## rock-salt TaC (space group Fm-3m)
DFT-r2SCAN results
bulk modulus B0: 340 GPa
measured: bulk modulus = 344 GPa (room-temperature experiment of Brown et al. 1966)

## Al4HfZrC5 (space group R3m)
MACE-MPA-0 (machine-learned potential) results
bulk modulus B0: 194 GPa

## Hf3AlC2 MAX phase
MACE-MPA-0 (machine-learned potential) results
bulk modulus B0: 176 GPa

## HfTiN2 (space group R3m)
PET-OMAD-S (machine-learned potential) results
bulk modulus B0: 195 GPa

## indium antimonide
DFT (LDA) results
bulk modulus B0: 47 GPa
measured: bulk modulus = 46 GPa (zincblende)

## trigonal tellurium
DFT (LDA) results
bulk modulus B0: 41 GPa
measured: bulk modulus = 23 GPa (298 K, isothermal)

## GeSnO4 (space group Cmmm)
rigid-ion Morse (force field) results
bulk modulus B0: 247 GPa

## VTaNbC3 (space group P3m1)
MACE-MPA-0 (machine-learned potential) results
bulk modulus B0: 317 GPa

## Zr2Ti3N5 (space group C2/m)
MACE-MPA-0 (machine-learned potential) results
bulk modulus B0: 238 GPa

## vanadium nitride (space group P6_3/mmc)
DFT-PBEsol results
bulk modulus B0: 351 GPa
measured: VN (Fm-3m): bulk modulus = 267.7 GPa (film, from elastic constants measured by line-focus acoustic microscopy)

## rock-salt InN (space group Fm-3m)
DFT-PBE results
bulk modulus B0: 154 GPa
measured: bulk modulus = 170 GPa (rocksalt)

## HfTi2N3 (space group P-3m1)
MACE-MPA-0 (machine-learned potential) results
bulk modulus B0: 255 GPa

## zinc oxide (space group P4_2/mnm)
PET-OMat-S (machine-learned potential) results
bulk modulus B0: 120 GPa
measured: ZnO (wurtzite, P63mc): bulk modulus = 142.4 GPa

## BaSrNb2O6 (space group P4/mmm)
MACE-MPA-0 (machine-learned potential) results
bulk modulus B0: 163 GPa

## TiVO4 (space group I-4m2), started as Pmn21
DFT-PBEsol results
bulk modulus B0: 182 GPa

## Hg2SSe (space group P-4m2), on the lattice of Cd2SSe
CHGNet 0.3.0 (machine-learned potential) results
bulk modulus B0: 53 GPa

## Cu2BiSb (space group P-6m2)
PET-OMAD-S (machine-learned potential) results
bulk modulus B0: 80 GPa

## yttrium niobate (space group Cmmm)
DFT-PBEsol results
bulk modulus B0: 182 GPa

## Fe3IrPt3Ni (space group P2/m)
MACE-MPA-0 (machine-learned potential) results
bulk modulus B0: 225 GPa

## B2 nickel monoaluminide
DFT-PBEsol results
bulk modulus B0: 174 GPa
measured: bulk modulus = 166 GPa

## fcc tin
LDA+SOC results
remark: doubtful: the differences between the cells may be largely numerical noise or rounding
bulk modulus B0: 59 GPa
measured: Sn (I41/amd): bulk modulus = 52.3 GPa

## SrHg (space group Pm-3m)
DFT-r2SCAN results
bulk modulus B0: 32 GPa

## K2WCl6 (space group Fm-3m)
DFT-PBE results
bulk modulus B0: 13 GPa

## Sc2PbSnO6 (space group R-3)
DFT-PBE results
bulk modulus B0: 122 GPa

## InGa2AlSb4 (space group R3m)
SevenNet-0 (machine-learned potential) results
bulk modulus B0: 41 GPa

## PbSnTe2 (space group P4/mmm)
PW91 results
bulk modulus B0: 41 GPa

## InPbSe2 (space group P4/mmm)
MACE-MPA-0 (machine-learned potential) results
bulk modulus B0: 46 GPa

## Pb3HfTi2O9 (space group Pm)
MACE-MPA-0 (machine-learned potential) results
bulk modulus B0: 59 GPa

## Bi2TiAlO6 (space group R3)
SevenNet-l3i5 (machine-learned potential) results
bulk modulus B0: 102 GPa

## H2InTiO4 (space group Pm)
MACE-MPA-0 (machine-learned potential) results
bulk modulus B0: 112 GPa

## LaZnSbO (space group P4/nmm)
DFT-r2SCAN results
bulk modulus B0: 66 GPa

## Ba2Hf2N3F3 (space group P4mm)
PET-MAD-S 1.6 (machine-learned potential) results
remark: doubtful: it relaxed to a cell whose proportions differ from the given one's by over 8%
bulk modulus B0: 80 GPa